First-principles data

Crystal & Space group & System & experimental value & Theory & Cell volume per atom [A^3/atom] \\
\hline
AgCd & Pmma & - & AgCd (Pm-3m): volume = 18.46 Å³/atom (diffraction) & r2SCAN & 18.7 \\
monoclinic MnO5S & C2/c & - & - & PBE & 11.5 \\
monoclinic BiLaNa2O4 & P2/c & - & - & r2SCAN & 15.5 \\
tetragonal BaCaH5Ir & P4mm & - & - & r2SCAN & 13.9 \\
Ba2FeH6 & Fm-3m & - & - & r2SCAN & 13.4 \\
monoclinic BeCuIr2Tb2 & C2/m & - & - & r2SCAN & 16.5 \\
orthorhombic FOSc & Pca2_1 & - & FOSc (P21/c): volume = 11.46 Å³/atom (diffraction) & HSE06+D3 & 12.2 \\
orthorhombic F8GeSc2 & Imm2 & - & - & r²SCAN+rVV10 & 14.9 \\
monoclinic Cr2NiO7 & C2 & - & - & r²SCAN+U & 13.2 \\
cubic Au4PtU & F-43m & - & - & PBE & 19.3 \\
triclinic La4O4Se3 & P-1 & - & La4O4Se3 (Amm2): volume = 21.19 Å³/atom (diffraction) & r²SCAN+rVV10 & 21.0 \\
rhombohedral Ni5O8 & R-3m & - & - & r²SCAN+U & 9.9 \\
tetragonal CaOs2P2 & I4/mmm & - & - & r²SCAN+rVV10 & 16.0 \\
tetragonal Ba2O6SnZr & P4/mmm & - & - & r2SCAN & 14.5 \\
orthorhombic B2CoFeRe2 & Pmc2_1 & ISPIN = 1 & - & r2SCAN & 9.8 \\
KBiIn2O6 & C2/m & - & - & r2SCAN & 18.1 \\
orthorhombic Fe2KO4Rb & C222_1 & - & - & r2SCAN & 16.6 \\
trigonal CdCl2P4Si4 & P-3m1 & - & - & r²SCAN+rVV10 & 21.6 \\
YRh2Al2 & P4/nmm & - & - & r2SCAN & 17.7 \\
trigonal O6Os2Pb & P-31m & - & - & r2SCAN & 14.0 \\
monoclinic Ba2I2O2Zn & C2/m & - & - & r2SCAN & 28.1 \\
CaBe2Ge2-type CeIr2Si2 & - & - & CeIr2Si2 (I4/mmm): volume = 17.00 Å³/atom (diffraction) & r2SCAN & 17.0 \\
monoclinic K2O9Ti4 & C2/m & - & - & r2SCAN & 13.3 \\
HoPdSb & F-43m & - & - & PBE & 23.7 \\